DFT results

compound  space group  system  method  result  observed
cobalt orthovanadate (Co$_3$V$_2$O$_8$)  #2  -  hybrid DFT (HSE06)  largest spin moment on one atom 2.661 μB  -
BaMn2Bi2  I4/mmm  at 1 GPa  DFT (r2SCAN)  largest spin moment on one atom 4.352 μB  BaMn2Bi2 (I4/mmm): ordered moment = 3.83 μB (for Mn, at 4 K, by neutron diffraction, on a single crystal)
manganese dioxide (MnO$_2$)  #58  under an applied pressure of 4.5 GPa  AM05  largest spin moment on one atom 2.706 μB  MnO2 (P42/mnm) at ambient pressure: ordered moment = 2.34 μB (for Mn)
BaMnOS  #11  biaxial ε$_∥$ = +1%, (010) plane  r2SCAN+rVV10  largest spin moment on one atom 3.872 μB; energy relative to the unstrained cell 1.950 meV/atom; mean in-plane stress, positive in tension 1.536 GPa  -